Calculated properties

At the hybrid DFT (HSE06) level, BaCoSiO$_{6}$ in #149 (remark: not the ground state) shows a ΔE$_{f}$ of -1.69 eV atom⁻¹.
At the DFT (r2SCAN) level, Ge$_{6}$SiC in #160 (+1% uniaxial deformation along [0001]) shows a lowest zone-centre optic mode frequency (negative when imaginary) of 60.21 cm^-1.
At the DFT-PBEsol level, B8 BaO ((11$\bar{2}$0) in-plane biaxial strain of -1%) (remark: without LO-TO splitting) shows a highest Γ-point phonon frequency of 433 cm^-1. When unstrained BaO (Fm-3m) is measured, the highest zone-centre phonon is 146 cm⁻¹ (infrared TO mode).
According to PET-OMat-S (machine-learned potential), Ti$_{5}$MoN$_{6}$ in #189 (remark: without LO-TO splitting) has a highest Γ-point phonon frequency of 636 cm^-1.